{"compound": "Si₃W₂Zr₃", "space_group": "P6₃/mcm", "method": "PET-OMat-S (machine-learned potential)", "Hill-averaged shear modulus GH [GPa]": 88.24, "VRH-averaged elastic modulus E [GPa]": 225.5, "C11 [GPa]": 306.4, "C12 [GPa]": 132.1, "C13 [GPa]": 65.04, "C33 [GPa]": 384.1}
{"compound": "AlTh", "space_group": "Cmcm", "method": "DFT-LDA", "mean density of states in a window of roughly ±0.2 eV centred on EF [states/eV per atom]": 0.999, "average vF [10⁵ m/s]": 3.565}
{"compound": "WSe3", "space_group": "Pm-3m", "method": "PET-MAD-S 1.6 (machine-learned potential)", "longitudinal sound speed in the polycrystalline material [km s⁻¹]": 4.289, "isotropic aggregate VS [km s⁻¹]": 1.950, "ΘD (elastic) [K]": 212.5}
{"compound": "Cs3Cl2Br", "space_group": "Immm", "method": "PET-OMat-S+D3(BJ) (machine-learned potential)", "Hill-averaged shear modulus GH [GPa]": 5.99, "VRH-averaged elastic modulus E [GPa]": 15.65}
{"compound": "CoFeNiPd", "space_group": "Pmmm", "method": "MACE-MPA-0 (machine-learned potential)", "cell volume per atom [Å³ per atom]": 12.5}
{"compound": "GeSb₂Te₄", "system": "ultrathin sheet, +0.75% in-plane biaxial strain", "method": "DFT (PBEsol)", "remark": "doubtful", "IP [eV]": 4.62}
{"compound": "L12 TiPt3", "space_group": "Pm-3m", "method": "DFT-LDA", "average vF [10⁵ m/s]": 2.735}
{"compound": "Ca₆Cr₅O₁₅", "space_group": "P1", "method": "DFT (r2SCAN)", "calculated lowest unoccupied minus highest occupied band energy on the Brillouin-zone sampling grid (can exceed the band gap, 0 if smaller than 0.1 eV) [eV]": 0.50}
{"compound": "LaBiAl2O6", "space_group": "P-3m1", "system": "on the lattice of LaLuAl2O6", "method": "DFT (PBE)", "mean nearest-neighbor separation [Å]": 1.940, "average distance from the Bi site to its 6 nearest neighbors [Å]": 2.337}
{"compound": "CdHg₅Se₆", "space_group": "C2", "method": "PET-OMat-S (machine-learned potential)", "formation energy from the elements [eV per atom]": -0.23}
{"compound": "ordered Na₀.₂₅Li₀.₇₅H", "space_group": "Pmmm", "system": "(100)-plane biaxial strain: -0.75%", "method": "DFT (PBE)", "cell volume per atom [Å³ per atom]": 9.5}
{"compound": "AlCuPtRh", "space_group": "F4̄3m", "system": "at 6 GPa", "method": "DFT (PBE)", "mean density of states in a window of roughly ±0.2 eV centred on EF [states/eV per atom]": 0.729, "average vF [10⁵ m/s]": 3.809}
{"compound": "MoNP₃W", "space_group": "Cm", "method": "PET-MAD-S 1.6 (machine-learned potential)", "formation energy from the elements [eV per atom]": -0.28}
{"compound": "hcp Au", "method": "MACE-MPA-0 (machine-learned potential)", "cell volume per atom [Å³ per atom]": 18.1, "experimental value": "volume = 17.77 Å³/atom (diffraction)"}
{"compound": "AlGa₅N₆", "space_group": "R3", "system": "(0001)-plane biaxial strain: -1.6%", "method": "DFT (r2SCAN)", "a-axis length [Å]": 5.409, "lattice parameter c [Å]": 15.60, "mass per unit volume [g/cm^3]": 5.791, "mean nearest-neighbor separation [Å]": 1.906, "distance from aluminum to the closest atom in its first coordination shell [Å]": 1.872, "longest Al–neighbour distance in the first coordination sphere [Å]": 1.895}
{"compound": "NbO₄V", "space_group": "Cmmm", "method": "DFT-LDA", "remark": "doubtful: differences from other cells or methods may come from unequal k-meshes, smearings or other settings", "maximum atom-resolved spin moment [μB]": 1.081}
{"compound": "Pb₃Se₉Ti₂Zr", "space_group": "P3̄m1", "method": "DFT (PBE)", "mass per unit volume [g/cm^3]": 6.098, "mean nearest-neighbor separation [Å]": 2.643, "a-axis length [Å]": 7.218, "lattice parameter c [Å]": 9.170, "average distance from the Se site to its 2 nearest neighbors [Å]": 2.592}
{"compound": "AlB₃N₄", "space_group": "Pmm2", "method": "GFN1-xTB (tight binding)", "remark": "doubtful: it relaxed to a cell whose proportions differ from the given one's by over 8%", "electron effective mass [m₀]": 1.33}
{"compound": "As₃In₇P₄", "space_group": "Cm", "system": "(001)-plane biaxial strain: +1.2%", "method": "DFT (PBEsol)", "longest P–neighbour distance in the first coordination sphere [Å]": 2.577, "strain along the (001) plane normal [%]": -0.800}
{"compound": "Ni2Cu3", "space_group": "C2/m", "system": "-4.5% biaxial strain in the (001) plane, other dimensions held", "method": "DFT (r2SCAN)", "strain energy Es [meV atom⁻¹]": 69.96, "⟨σ∥⟩ (tension positive) [GPa]": -25.00}
{"compound": "CoGaHf", "space_group": "P6̄2m", "method": "SevenNet-l3i5 (machine-learned potential)", "cell volume per atom [Å³ per atom]": 15.3}
{"compound": "nevskite (BiSe)", "space_group": "P3̄m1", "method": "PBE+D3", "calculated band gap [eV]": 0.00}
{"compound": "B4N3P", "space_group": "Cm", "system": "+1.5% biaxial strain in the (001) plane", "method": "DFT (r2SCAN)", "cell volume per atom [Å³ per atom]": 7.5}
{"compound": "ordered GaP₀.₅As₀.₅", "space_group": "P3m1", "system": "at 4.5 GPa", "method": "GFN1-xTB (tight binding)", "softest optical mode frequency at q = 0 (negative if unstable) [cm-1]": 52.61}
{"compound": "O₃RuSr", "space_group": "Cmcm", "system": "at 20 GPa", "method": "PET-OMAD-S (machine-learned potential)", "cell volume per atom [Å³ per atom]": 10.7, "experimental value": "O3RuSr (Pnma) at ambient pressure: volume = 12.08 Å³/atom (diffraction)"}
{"compound": "N₆Ta₅V", "space_group": "P6̄", "system": "+0.5% axial strain in the [11̄00] direction", "method": "DFT (r2SCAN)", "avg. transverse strain εT [%]": -0.126}
{"compound": "hexagonal La₂O₃", "system": "+2% axial strain in the [0001] direction", "method": "PET-OMat-S+D3(BJ) (machine-learned potential)", "cell volume per atom [Å³ per atom]": 16.4, "experimental value": "unstrained La2O3 (Ia-3): volume = 18.62 Å³/atom (diffraction)"}
{"compound": "ordered Mg₀.₂Zn₀.₈O", "space_group": "C2/m", "method": "DFT (r2SCAN)", "remark": "doubtful", "hole eff. mass (directional harmonic avg.) [m₀]": 0.891}
{"compound": "ordered CsCaCl₁.₅Br₁.₅", "space_group": "Pmm2", "method": "PET-MAD-S 1.6+D3(BJ) (machine-learned potential)", "remark": "without LO-TO splitting", "highest phonon wavenumber at q = 0 (without LO–TO splitting) [cm-1]": 278}
{"compound": "ordered ScCl₁.₅Br₁.₅", "space_group": "R3", "method": "SevenNet-0+D3(BJ) (machine-learned potential)", "remark": "without LO-TO splitting", "highest phonon wavenumber at q = 0 (without LO–TO splitting) [cm-1]": 284}
{"compound": "Br₄Cd₃Cl₂", "space_group": "P1̄", "system": "(100)-plane biaxial strain: -3.6%, cell clamped out of plane", "method": "r2SCAN+D3(BJ)", "remark": "doubtful", "hole eff. mass (directional harmonic avg.) [m₀]": 1.141}
{"compound": "ordered Sn₀.₁Si₀.₄Ge₀.₅", "space_group": "I4̄m2", "system": "(001)-plane biaxial strain: +1.5%", "method": "DFT (PBE)", "remark": "doubtful: the gap is so narrow that the bands may be inverted", "electron effective mass [m₀]": 0.17}